Simulation summary

| Crystal | Space group | System | Functional | Remark | Result | expt. |
|---|---|---|---|---|---|---|
| Au₄Ba₂Ge₃Mg | C222, orthorhombic | - | r2SCAN | - | a-axis lattice constant 6.511 angstrom; lattice parameter b 6.524 angstrom; unit cell dimension c 10.88 angstrom | - |
| VPd6Cu5 | C2/m | Ag substituting for Cu (site 3 of 3), 1 in 15 | r2SCAN | - | a-axis lattice constant 3.945 angstrom; lattice parameter b 11.82 angstrom; unit cell dimension c 6.958 angstrom; average distance from the impurity site to the 12 nearest atoms 2.742 angstrom; relative change in volume per atom 1.295 % | - |
| C11b AlCr₂ | I4/mmm, tetragonal | substitutional In impurity at the Al site, 1 in every 9 substituted | r2SCAN | - | a-axis lattice constant 2.941 angstrom; unit cell dimension c 8.723 angstrom; average distance from the impurity site to the 14 nearest atoms 2.778 angstrom; relative change in volume per atom 1.859 % | - |
| La2CuO4 | Cmce | Cl substituting for O (6-fold site), 1 in 16 | r2SCAN | - | a-axis lattice constant 5.498 angstrom; lattice parameter b 13.21 angstrom; unit cell dimension c 5.648 angstrom; average distance from the impurity site to the 2 nearest atoms 2.236 angstrom; relative change in volume per atom 7.573 % | - |
| Ge₁₃SiSn₂ | Cm, monoclinic | - | r2SCAN | - | a-axis lattice constant 26.78 angstrom; lattice parameter b 4.087 angstrom; unit cell dimension c 7.080 angstrom | - |
| Y2Zr2N3 | P-1 | - | r2SCAN | - | a-axis lattice constant 3.401 angstrom; lattice parameter b 5.755 angstrom; unit cell dimension c 5.981 angstrom | - |
| As₄Ga₇P₃ | Imm2, orthorhombic | substitutional Be impurity at the Ga site (site 4 of 7), 1 in every 14 substituted | r2SCAN | - | a-axis lattice constant 3.919 angstrom; lattice parameter b 3.914 angstrom; unit cell dimension c 38.73 angstrom; average distance from the impurity site to the 4 nearest atoms 2.245 angstrom; relative change in volume per atom -1.952 % | - |
| S₅Se₃Sn₂Ti₂ | Cm, monoclinic | substitutional As impurity at the S site (site 3 of 4), 1 in every 10 substituted | r2SCAN | - | a-axis lattice constant 12.83 angstrom; lattice parameter b 7.477 angstrom; unit cell dimension c 7.280 angstrom; average distance from the impurity site to the 3 nearest atoms 2.471 angstrom; relative change in volume per atom 5.011 % | - |
| As₄Ba₂Fe₂OTi₂ | Fmmm, orthorhombic | substitutional P impurity at the As site (next to 4 Ti), 1 in every 12 substituted | r2SCAN | - | a-axis lattice constant 5.656 angstrom; lattice parameter b 5.660 angstrom; unit cell dimension c 27.01 angstrom; average distance from the impurity site to the 4 nearest atoms 2.594 angstrom; relative change in volume per atom -0.533 % | - |
| AuK₂Sb | Cmcm, orthorhombic | - | r2SCAN | - | a-axis lattice constant 10.47 angstrom; lattice parameter b 7.896 angstrom; unit cell dimension c 6.576 angstrom | a = 10.45 Å (single crystal, single-crystal X-ray diffraction, on the paper's own axes) |
| kesterite BeCu₂Se₄Sn | - | - | r2SCAN | - | a-axis lattice constant 5.598 angstrom; unit cell dimension c 11.01 angstrom | - |
| B-gadolinium(III) oxide | - | substitutional Ce impurity at the Gd site (site 2 of 3), 1 in every 12 substituted | PBEsol | - | a-axis lattice constant 14.02 angstrom; lattice parameter b 3.553 angstrom; unit cell dimension c 8.716 angstrom; average distance from the impurity site to the 7 nearest atoms 2.406 angstrom; relative change in volume per atom 0.820 % | - |
| PrRuSi | P4/nmm, tetragonal | substitutional Zr impurity at the Pr site, 1 in every 8 substituted | PBEsol | - | a-axis lattice constant 4.141 angstrom; unit cell dimension c 6.658 angstrom; average distance from the impurity site to the 10 nearest atoms 2.985 angstrom; relative change in volume per atom -1.881 % | - |
| Ruddlesden-Popper strontium orthotitanate | I4/mmm, tetragonal | substitutional Ag impurity at the Ti site, 1 in every 5 substituted | r2SCAN | - | a-axis lattice constant 3.926 angstrom; unit cell dimension c 12.52 angstrom; average distance from the impurity site to the 6 nearest atoms 2.039 angstrom; relative change in volume per atom 1.408 % | - |
| O₇WY₃ | C222₁, orthorhombic | substitutional S impurity at the O site (site 2 of 5), 1 in every 28 substituted | r2SCAN | - | a-axis lattice constant 7.362 angstrom; lattice parameter b 10.57 angstrom; unit cell dimension c 7.481 angstrom; average distance from the impurity site to the 2 nearest atoms 2.363 angstrom; relative change in volume per atom -0.141 % | - |
| CoPt₃ | I4/mmm, tetragonal | substitutional Ir impurity at the Co site, 1 in every 8 substituted | PBEsol | - | a-axis lattice constant 3.832 angstrom; unit cell dimension c 7.723 angstrom; average distance from the impurity site to the 12 nearest atoms 2.739 angstrom; relative change in volume per atom 0.751 % | - |
| Mg2Au9Ag | P4/mmm | Pb substituting for Mg, 1 in 4 | r2SCAN | - | a-axis lattice constant 4.177 angstrom; unit cell dimension c 12.29 angstrom; average distance from the impurity site to the 12 nearest atoms 3.004 angstrom; relative change in volume per atom 3.135 % | - |
| La₂Ni₄P₃ | I-4m2, tetragonal | - | r2SCAN | - | a-axis lattice constant 3.981 angstrom; unit cell dimension c 18.54 angstrom; crystal density 6.843 g/cc; mean NN distance 2.454 angstrom; shortest nearest-neighbor distance 2.232 angstrom | - |
| Be₂SeTe | P-4m2, tetragonal | - | HSE06 | - | a-axis lattice constant 3.817 angstrom; unit cell dimension c 5.386 angstrom | - |
| AgRb₂S₄Ta | Fddd, orthorhombic | - | HSE06 | - | a-axis lattice constant 6.004 angstrom; lattice parameter b 13.90 angstrom; unit cell dimension c 23.92 angstrom; crystal density 3.913 g/cc; mean NN distance 2.624 angstrom; shortest nearest-neighbor distance 2.284 angstrom | a = 5.953, b = 13.56, c = 23.5 Å (diffraction, on the paper's own axes) |
| Mo₁₀Ta₄TiW | Cmmm, orthorhombic | - | r2SCAN | doubtful: the k-mesh, or the interpolation on it, may be too coarse | a-axis lattice constant 6.361 angstrom; lattice parameter b 12.75 angstrom; unit cell dimension c 6.370 angstrom | - |
| Cs₂Se₄Sn₂Sr | C2/m, monoclinic | - | HSE06 | - | a-axis lattice constant 18.52 angstrom; lattice parameter b 4.290 angstrom; unit cell dimension c 9.154 angstrom; crystal density 4.663 g/cc; mean NN distance 2.926 angstrom; angle β between the conventional lattice vectors a and c 117.4 deg | - |
| Co₅Fe₃ | R-3m, rhombohedral | substitutional Ga impurity at the Co site (next to 8 Co), 1 in every 20 substituted | r2SCAN | - | a-axis lattice constant 4.006 angstrom; unit cell dimension c 19.64 angstrom; average distance from the impurity site to the 8 nearest atoms 2.492 angstrom; relative change in volume per atom 0.732 % | - |
| AsBe₂PSr | I4mm, tetragonal | - | r2SCAN | - | a-axis lattice constant 3.736 angstrom; unit cell dimension c 12.69 angstrom | - |
| C₂CaMnO₆ | R-3, rhombohedral | substitutional Bi impurity at the Mn site, 1 in every 4 substituted | r2SCAN | - | a-axis lattice constant 4.904 angstrom; unit cell dimension c 16.99 angstrom; average distance from the impurity site to the 6 nearest atoms 2.480 angstrom; relative change in volume per atom 5.081 % | - |
| Li2VGeO5 | P4/nmm | Mg substituting for Li, 25% Mg | r2SCAN | - | a-axis lattice constant 6.588 angstrom; unit cell dimension c 4.504 angstrom; average distance from the impurity site to the 4 nearest atoms 2.043 angstrom; relative change in volume per atom 2.381 % | - |
| Ge₄S₃Se₅Sn₄ | Pm, monoclinic | substitutional P impurity at the S site (site 2 of 3), 1 in every 6 substituted | r2SCAN+rVV10 | - | a-axis lattice constant 9.107 angstrom; lattice parameter b 3.862 angstrom; unit cell dimension c 11.01 angstrom; average distance from the impurity site to the 3 nearest atoms 2.494 angstrom; relative change in volume per atom -1.127 % | - |
| Ag₂CuPS₄ | I-4, tetragonal | substitutional Si impurity at the P site, 1 in every 4 substituted | r2SCAN | - | a-axis lattice constant 5.618 angstrom; unit cell dimension c 10.11 angstrom; average distance from the impurity site to the 4 nearest atoms 2.128 angstrom; relative change in volume per atom 0.394 % | - |
| Hg3Zn3S4Se2 | Pmm2 | - | r2SCAN | - | a-axis lattice constant 4.014 angstrom; lattice parameter b 4.032 angstrom; unit cell dimension c 17.52 angstrom | - |
| AuCaNSr | P2₁/m, monoclinic | substitutional Mg impurity at the Ca site, 1 in every 8 substituted | r2SCAN | - | a-axis lattice constant 3.672 angstrom; lattice parameter b 4.872 angstrom; unit cell dimension c 9.740 angstrom; average distance from the impurity site to the 4 nearest atoms 2.278 angstrom; relative change in volume per atom -1.321 % | - |
| Bi₄Sb₂SeTe₈ | - | two-dimensional (2D) nanosheet | r2SCAN | - | a-axis lattice constant 4.334 angstrom; lattice parameter b 11.51 angstrom; distance between the outermost atomic planes 7.410 angstrom | - |
| ClO₂SbSr | Cmcm, orthorhombic | - | HSE06 | - | a-axis lattice constant 5.681 angstrom; lattice parameter b 12.23 angstrom; unit cell dimension c 5.444 angstrom; crystal density 4.861 g/cc; mean NN distance 2.376 angstrom; shortest nearest-neighbor distance 2.074 angstrom | - |